Crystal	Space group	Method	Mean atomic volume [A^3/atom]	measured
AgHgGaBr4	No. 82	r2SCAN+rVV10	29.1	-
Sr2CeTa2N6	No. 139	r2SCAN	14.9	-
TaRuSi	Ima2	r2SCAN	14.5	-
B2 TaW	-	r2SCAN	16.8	-
Ti2IrIn	P4/mmm	r2SCAN	17.1	-
Pd2AuIn	Fm-3m	r2SCAN	16.7	-
C8H16CuF6N4O4V	No. 13	r2SCAN+rVV10	9.7	-
Fe2NiB	I-4	r2SCAN	9.7	-
Rb4V3F10	No. 139	r2SCAN+U	15.7	-
Rb11O5I	No. 12	r2SCAN+rVV10	29.0	-
Ca3GaP3	Cmce	r2SCAN	23.3	-
RbSrMgBr5	No. 15	r2SCAN+rVV10	37.3	-
Na2Mg2(C2O4)3·2H2O	No. 14	r2SCAN+rVV10	10.8	volume = 11.31 Å³/atom (290 K, diffraction)
Y3Ni2AuIn3	No. 189	r2SCAN	21.1	-
KCePuS4	No. 74	r2SCAN+rVV10	30.3	-
Tl3US4	No. 65	r2SCAN+rVV10	27.8	-